With optB86b-vdW, we obtain for Sr₂HgI₄ [R3̄m, #166] a formation energy per atom of -1.73 eV per atom.

Calculations on AgMgRhH6 [F-43m] (on the lattice of NaMgRhH6) with r2SCAN yield a lowest zone-center optical phonon frequency (negative if imaginary) of -366.4 cm-1, a mean high-frequency relative permittivity of 5.362, an orientationally averaged refractive index in the long-wavelength limit of 2.316 and a refractive index difference ne − no of 0.000.

With PBEsol, we obtain for Ga₄AlBN₆ [R3, #146] (under an applied pressure of 2 GPa) a lowest zone-center optical phonon frequency (negative if imaginary) of 160.3 cm-1.

Calculations on RbZn2BO3Cl2 [R32] (at 3 GPa) with LMBJ yield a calculated energy gap of 6.74 eV. When RbZn2BO3Cl2 (R32) at ambient pressure is measured, the optical gap is 6.26 eV (UV absorption).

Calculations on In₃Au₄Zn [P4/mmm, #123] (same cell size and shape as Mg₃Au₄Zn) with HSE06 yield a calculated energy gap of 0.00 eV.

With r2SCAN, we obtain for InAl₂GaP₄ [Pmm2, #25] a mean high-frequency relative permittivity of 8.366 and an orientationally averaged refractive index in the long-wavelength limit of 2.892.

Calculations on GaAlNAs [P3m1] with PBEsol yield a formation energy per atom of -0.37 eV per atom.

Calculations on Ti₃Pt₃Ge₂C [I4̄m2, #119] with HSEsol yield a calculated minimum direct band gap of 1.309 eV.

With r2SCAN, we obtain for InGa₂As₃ [C222, #21] a formation energy per atom of -0.42 eV per atom.

Calculations on ordered Ga₂Te₁.₅Se₁.₅ [P1, #1] with r2SCAN yield a lowest zone-center optical phonon frequency (negative if imaginary) of 46.09 cm-1, a mean high-frequency relative permittivity of 7.921 and an orientationally averaged refractive index in the long-wavelength limit of 2.814.

With HSE06, we obtain for ordered Zr₀.₅Ti₀.₅As [P6₃mc, #186] a formation energy per atom of -1.19 eV per atom.

Calculations on NiRhAl₃ [Cmcm, #63] with LDA (remark: doubtful: it includes the strain energy of another functional's geometry) yield a formation energy per atom of -0.70 eV per atom.